{"formula": "GaBNAs", "sg": "P3m1", "xc": "DFT-PBEsol", "energy of formation [eV per atom]": -0.29}
{"formula": "SiGe", "sg": "Pmm2, #25", "xc": "PET-OMat-S (machine-learned potential)", "remark": "without LO-TO splitting", "top optical phonon [cm⁻¹]": 458, "measured": "Si0.5Ge0.5 (diamond-type random alloy, Fd-3m): highest zone-centre phonon = 490 cm⁻¹ (film, 300 K, Raman scattering)"}
{"formula": "TiVO4", "case": "2D slab, uniaxial strain εyy = +0.75%, y in-plane and ⊥ shortest lattice vector", "xc": "WC", "work function [eV]": 6.26}
{"formula": "4H-carborundum", "case": "biaxial ε∥ = -0.8%, (0001) plane", "xc": "HSE06@PBE", "theoretical band gap [eV]": 3.13, "measured": "unstrained SiC (4H, P63mc): band gap = 3.26 eV (below 5 K)"}
{"formula": "Cd5SSe2Te2", "sg": "R3m, #160", "case": "uniaxial strain ε = -1% along [0001]", "xc": "DFT-PBE", "lattice constant a [Å]": 4.479, "lattice constant c [Å]": 54.19, "density [g/cm³]": 5.330, "mean distance to the nearest neighbour [Å]": 2.683, "shortest distance from Se to its first shell of neighbours [Å]": 2.668, "longest distance from Se to its first shell of neighbours [Å]": 2.713}
{"formula": "Mo2O3S3", "sg": "C2/m, #12", "xc": "CHGNet 0.3.0 (machine-learned potential)", "remark": "doubtful: it relaxed to a cell whose proportions differ from the given one's by over 8%; without LO-TO splitting", "top optical phonon [cm⁻¹]": 805}
{"formula": "RbNaMnO3", "sg": "Cmcm", "xc": "PBE+U", "largest spin moment on one atom [μB]": 2.980}
{"formula": "Ga2InP3", "sg": "P3m1, #156", "xc": "DFT-PBEsol", "volume [Å³ per atom]": 21.8}
{"formula": "Co5Pt2Cu", "sg": "P3m1, #156", "xc": "EAM (force field)", "volume [Å³ per atom]": 12.0}
{"formula": "InGaAlP3", "sg": "P3m1, #156", "xc": "BLYP", "energy of formation [eV per atom]": -0.51}
{"formula": "Ag2PdPbO4", "sg": "I-4m2", "xc": "SevenNet-0 (machine-learned potential)", "energy of formation [eV per atom]": -0.36}
{"formula": "GeSi5N8", "sg": "Pm, #6", "case": "+3% (001) biaxial strain, out-of-plane dimension fixed", "xc": "SCAN", "theoretical smallest direct gap [eV]": 4.236}